Calculated properties

Zr$_2$Ti$_2$Cr$_3$N$_7$ (zirconium titanium chromium nitride) [R3m] | PET-OMat-S (machine-learned potential) | cell volume per atom: 10 Å3/atom
TaGeSb [P4/nmm] | DFT (LDA) (remark: doubtful: it includes the strain energy of another functional's geometry) | formation energy from the elements: -0.3 eV per atom
W$_3$TiS$_8$ (tungsten titanium sulfide) [P$\bar{6}$m2] | rev-vdW-DF2 | cell volume per atom: 18 Å3/atom
GeI$_3$F [Pnma], at 4.5 GPa | r²SCAN+SOC | electron band mass: 0.63 m₀
Ba$_4$TiRuO$_8$ (barium titanium ruthenium oxide) [Cmmm] | DFT (LDA) | net magnetic moment μ: 0.1 μB per atom
L12 Pt$_3$Co, uniaxial strain ∥ [001]: +1% | LDA+SOC | net magnetic moment μ: 0.6 μB per atom; vs measured: unstrained Co0.25Pt0.75 (Pm-3m): saturation moment per atom = 0.7 μB
Fe$_2$TeS$_6$ [P4$_2$/mnm], at 10 GPa | DFT-r2SCAN | lattice parameter a: 5.298 Å | c-axis length: 10.79 Å | crystal density: 4.733 g cm⁻³ | average distance from each atom to its closest neighbor: 2.244 Å | shortest S–neighbor distance in the first coordination shell: 2.211 Å | distance from sulfur to the furthest atom in its first coordination sphere: 2.529 Å
Lu-Fe-Mg compound Lu$_4$FeMg$_3$ [P4/mmm], at the lattice parameters of Lu$_4$FeZn$_3$ | PET-OMat-S (machine-learned potential) | K$_0$: 86 GPa
Ti-Ta-Cu compound Ti$_2$TaCu$_6$ [P6/mmm] | SCAN+rVV10 | cell volume per atom: 13 Å3/atom
AlIn$_3$Sb$_2$As$_2$ [P3m1] | PBEsol+D3(BJ) | theoretical energy band gap: 0.0 eV
RbBrCl$_2$ [R$\bar{3}$m], biaxially strained by -2% in the (0001) plane | GW (G0W0 from PBE) | theoretical minimum direct band gap: 5.221 eV
Mo$_2$SSe$_3$ [Pmm2] | rev-vdW-DF2 | formation energy from the elements: -0.8 eV per atom
C4H9NO2Se [P-1], at 6 GPa | r²SCAN+D3(BJ) | lattice parameter a: 4.902 Å | lattice constant b: 5.315 Å | c-axis length: 10.73 Å | crystal density: 2.424 g cm⁻³ | average distance from each atom to its closest neighbor: 1.150 Å | shortest C–neighbor distance in the first coordination shell: 1.080 Å
C18H14N2O2Te2 [P21/c] | DFT (LDA) | electron band mass: 3.99 m₀
In$_3$AgAu$_2$Y$_2$Ca [Imm2] | DFT-PBEsol | formation energy from the elements: -0.7 eV per atom
Sc-W compound ScW$_5$ [C2/m] | MACE-MPA-0 (machine-learned potential) (remark: without LO-TO splitting) | highest-frequency Γ mode without LO–TO splitting: 276 cm⁻¹
Sr$_2$LuBiO$_6$ (strontium lutetium bismuth oxide) [C2/m], biaxially strained by +1.6% in the (010) plane | PBEsol+D3 | theoretical minimum direct band gap: 1.981 eV
Mg-Ta-Os compound MgTaOs$_2$ [P4/mmm] | PBEsol+SOC | theoretical energy band gap: 0.0 eV
Sn$_3$Cl$_4$Br$_2$ [P$\bar{3}$m1] | DFT-HSE06 | theoretical minimum direct band gap: 3.104 eV
Li-Sc-Pd-Ni compound LiScPdNi [F$\bar{4}$3m], at the lattice parameters of MgScPdNi | DFT-PBEsol | average DOS within approximately ±0.2 eV of the Fermi level: 0.537 states/eV per atom | average electron speed at the Fermi level: 4.697 10⁵ m/s | maximum spin magnetic moment on a single atom: 0.000 Bohr magnetons
Ti-V-Hf compound Ti$_3$V$_2$Hf$_3$ [Immm] | DFT-r2SCAN | lattice parameter a: 3.343 Å | lattice constant b: 4.605 Å | c-axis length: 18.68 Å | crystal density: 9.017 g cm⁻³ | average distance from each atom to its closest neighbor: 2.705 Å | shortest Ti–neighbor distance in the first coordination shell: 2.610 Å
Mg3N4PbSr [P1, triclinic], Cm order with 46% unlike pairs | SCAN (remark: doubtful: a label or description may not fit the structure that was computed) | theoretical energy band gap: 0.7 eV
CO$_2$ [P4$_2$/mnm], at 2 GPa | DFT (LDA) | cell volume per atom: 11 Å3/atom; vs measured: CO2 (Pa-3) at ambient pressure: volume = 14.82 Å³/atom (150 K, diffraction)
GeC2N4 [Pn-3m] | DFT-r2SCAN | lattice parameter a: 6.857 Å | crystal density: 1.573 g cm⁻³ | average distance from each atom to its closest neighbor: 1.283 Å
Ba$_4$C$_2$N$_4$Br$_2$ICl [P1] | DFT-r2SCAN | cell volume per atom: 27 Å3/atom
MgZn$_3$O$_4$ (magnesium zinc oxide) [Cm] | DFT-r2SCAN | orientationally averaged effective hole mass (harmonic average): 0.820 m₀
MgHgSe$_2$ (magnesium mercury selenide) [C2/m] | DFT-r2SCAN | cell volume per atom: 22 Å3/atom
NbMoCr$_2$N$_2$ (niobium molybdenum chromium nitride) [P4mm], biaxially strained by -1.5% in the (001) plane | DFT-r2SCAN | cell volume per atom: 11 Å3/atom
LaFeO3 [Imma] | PBEsol+U | cell volume per atom: 12 Å3/atom; vs measured: LaFeO3 (Pnma): volume = 12.10 Å³/atom (50 K, diffraction)
Mo-Ir-Pt compound Mo$_2$IrPt$_5$ [Amm2], biaxially strained by +1% in the (001) plane | DFT-PBEsol | average DOS within approximately ±0.2 eV of the Fermi level: 0.823 states/eV per atom | elastic strain energy: 4.510 meV atom⁻¹ | mean biaxial stress (tension positive): 4.948 GPa
Cd2STe [Amm2] | DFT-HSE06 | theoretical energy band gap: 0.0 eV
Pb$_7$Si$_2$C$_3$ [Cm] | OFR2 | average DOS within approximately ±0.4 eV of the Fermi level: 0.302 states/eV per atom